Computed values

At the DFT (r2SCAN) level, LaZnPb [P6₃/mmc] shows a bulk modulus of 59 GPa.
At the DFT (r2SCAN) level, K₆Ni₂O₇ [P-1] shows a formation energy of -1.28 eV/atom.
According to DFT (r2SCAN), AuSiP [R3m] has a density of 6.98 g/cm³, an energy above competing phases of -118 meV/atom and a cohesive energy of 4.06 eV/atom.
At the DFT (r2SCAN) level, In₄SbAs₃ [I-42m] shows a magnetic moment of 0.00 μB/atom.
At the r²SCAN+rVV10 level, Na₃Lu₂Cl₉ [P1] shows a density of 3.49 g/cm³, an energy above competing phases of 25 meV/atom and a cohesive energy of 4.14 eV/atom.
According to DFT-PBE, Cs₂MnVCl₆ [Fm-3m] has a volume of 26.6 Å³/atom.
According to hybrid DFT (HSE06), KLiS [P213] has a calculated band gap of 3.75 eV.
According to HSE06, on r²SCAN's cells, PdPtS2 [P-4m2] has a HSE06 gap's change for 1% of stretch in the plane of 33 meV.
At the DFT (r2SCAN) level, LuCuBeP₂ [P-3m1] (NM calculation) shows a formation energy of -0.86 eV/atom.
At the a test of r²SCAN's magnetic order (no splitting calculated) level, CaV₄O₅ [I4/m] shows a mean altermagnetic splitting in HSE06 of 0.000 eV.
At the r²SCAN+D4 level, LaO(NO₃) [Pmmn] shows a formation energy of -1.84 eV/atom.
According to DFT (r2SCAN), hexagonal Ti₆Sn₅ (remark: the magnetic order is undecided) has a largest atomic moment of 0.40 μB, a magnetisation of 0.00 T, a size of the spin polarisation at Fermi level of 0.0 % and a lead of parallel spins over the best other order of -1 meV per magnetic atom.
According to DFT (r2SCAN), Li2ZnGe [P63/mmc] has a volume of 16.2 Å³/atom. When Li2ZnGe (F-43m) is measured, the volume is 14.28 Å³/atom (diffraction).
At the r²SCAN+rVV10 level, Cs₂ThBr₆ [Fm-3m] shows a density of 4.71 g/cm³, an energy above competing phases of -72 meV/atom and a cohesive energy of 3.93 eV/atom.
At the DFT (r2SCAN) level, TlCd(NO₂)₃ [R3] shows a density of 4.93 g/cm³, an energy above competing phases of 106 meV/atom and a cohesive energy of 3.63 eV/atom.
At the DFT-PBE level, MgHf₂O₅ [Cmcm] shows a formation energy of -3.26 eV/atom.
According to DFT (r2SCAN), gamma-LiAlO₂ has a shear modulus of 55 GPa and a Young's modulus of 139 GPa.
At the r²SCAN+D4 level, RhOBr [Pmmn] shows a formation energy of -0.64 eV/atom.
According to DFT (r2SCAN), LaCuZn₄Si₂ [P4/mmm] has a shear modulus of 53 GPa and a Young's modulus of 134 GPa.
At the DFT (r2SCAN) level, TiFe₂Co₄Si [R-3m] shows a density of 7.59 g/cm³, an energy above competing phases of 100 meV/atom, a cohesive energy of 5.05 eV/atom and a states at Fermi level of 0.29 per eV per atom.
At the hybrid DFT (HSE06) level, BaCu2SnSe4 [Ama2] shows a calculated band gap of 1.54 eV. Experimentally, it has a band gap of 1.72 eV (orthorhombic).
At the hybrid DFT (HSE06) level, TaReTe₄ [Pmma] shows a calculated band gap of 0.80 eV.
At the r²SCAN+D4 level, La(OH)3·H2O [P21] shows a formation energy of -1.79 eV/atom.
At the DFT (r2SCAN) level, NaLaTiO4 [P4/nmm] shows a volume of 13.2 Å³/atom.